DFT results

At the a Pourbaix diagram (r²SCAN, with tabulated energies of ions and oxides) level, Sc8N5 (R-3m) (pH: 7) shows a driving force to decompose in water at pH 7 and 1.23 V of 4.57 eV per atom, a share of its atoms other than O and H that dissolve or leave as gas at pH 7 and 1.23 V of 38 % and a volume of the solids with oxygen that it turns into at pH 7 and 1.23 V, over its own of 1.3.
According to a Pourbaix diagram (r²SCAN, with tabulated energies of ions and oxides), Ta5Ru6Rh (Immm) (pH: 7) has a driving force to decompose in water at pH 7 and 1.23 V of 5.23 eV per atom, a share of its atoms other than O and H that dissolve or leave as gas at pH 7 and 1.23 V of 0.00 % and a volume of the solids with oxygen that it turns into at pH 7 and 1.23 V, over its own of 2.3.
At the a Pourbaix diagram (r²SCAN, with tabulated energies of ions and oxides) level, Ti4MoC4 (I4/m) (pH: 7) shows a driving force to decompose in water at pH 7 and 1.23 V of 6.07 eV per atom, a share of its atoms other than O and H that dissolve or leave as gas at pH 7 and 1.23 V of 56 % and a volume of the solids with oxygen that it turns into at pH 7 and 1.23 V, over its own of 1.2.
According to a Pourbaix diagram (r²SCAN, with tabulated energies of ions and oxides), Sr2Zr7O16 (R-3) (pH: 7) has a driving force to decompose in water at pH 7 and 1.23 V of 0.09 eV per atom, a share of its atoms other than O and H that dissolve or leave as gas at pH 7 and 1.23 V of 22 % and a volume of the solids with oxygen that it turns into at pH 7 and 1.23 V, over its own of 0.8.